First-principles data

hybrid DFT (HSE06) predicts that HfRhNiCu [Pmmm, no. 47] (-0.8% (001) biaxial strain) (remark: without LO-TO splitting) has a highest Γ-point phonon frequency of 238 1/cm.

DFT (r2SCAN) predicts that Cd3S2Se [R3m, no. 160] (remark: without LO-TO splitting) has a highest Γ-point phonon frequency of 291 1/cm.

DFT (PBEsol) gives MgGa2Te4 [P-42m] (remark: without LO-TO splitting) a highest Γ-point phonon frequency of 272 1/cm.

When SbPO4 (monoclinic layered, P21/m) is measured, the highest zone-centre phonon is 1053 cm⁻¹ (powder, 300 K, Raman scattering). DFT (r2SCAN) gives SbPO4 [Cmcm, no. 63] (remark: without LO-TO splitting) a highest Γ-point phonon frequency of 1061 1/cm.

optB88-vdW predicts that L12 Pt3In [Pm-3m, no. 221] (under uniaxial strain of +2.25% in the [111] direction, other dimensions fixed) (remark: without LO-TO splitting) has a highest Γ-point phonon frequency of 167 1/cm.

DFT (r2SCAN) predicts that Y2NiZnSi2 [Pmm2] (at 10 GPa) (remark: doubtful: the cell's symmetry or starting geometry may have kept it from a lower structure; without LO-TO splitting) has a highest Γ-point phonon frequency of 396 1/cm.

SevenNet-l3i5 (machine-learned potential) gives SrTiIrGa [F-43m, no. 216] (remark: without LO-TO splitting) a highest Γ-point phonon frequency of 230 1/cm.

hybrid DFT (HSE06) predicts that CaMgCu [I4mm, no. 107] (remark: without LO-TO splitting) has a highest Γ-point phonon frequency of 240 1/cm.

SevenNet-0 (machine-learned potential) predicts that NiCu2Al [F-43m, no. 216] (remark: without LO-TO splitting) has a highest Γ-point phonon frequency of 273 1/cm.

DFT (PBEsol) gives K2CaCl4 [C2/m, no. 12] (remark: without LO-TO splitting) a highest Γ-point phonon frequency of 251 1/cm.

DFT (r2SCAN) gives NiCuTe [F-43m, no. 216] (-2% (001) biaxial strain) (remark: without LO-TO splitting) a highest Γ-point phonon frequency of 224 1/cm.

As measured, InNbO4 (P2/c) has a highest zone-centre phonon of 817 cm⁻¹ (powder, Raman spectroscopy). r2SCAN+D3(BJ)-ATM gives InNbO4 [Pnc2] (remark: without LO-TO splitting) a highest Γ-point phonon frequency of 840 1/cm.

DFT (PBEsol) predicts that TiWC [Pmn2_1, no. 31] (remark: without LO-TO splitting) has a highest Γ-point phonon frequency of 723 1/cm.

DFT (PBEsol) predicts that TiNb2Si2C5 [P3m1, no. 156] (remark: without LO-TO splitting) has a highest Γ-point phonon frequency of 778 1/cm.

r2SCAN+D3(BJ)-ATM gives InGaSTe2 [Cc, no. 9] (-1.5% (001) biaxial strain) (remark: without LO-TO splitting) a highest Γ-point phonon frequency of 375 1/cm.

DFT (r2SCAN) gives MgNbCu4 [F-43m, no. 216] (remark: without LO-TO splitting) a highest Γ-point phonon frequency of 336 1/cm.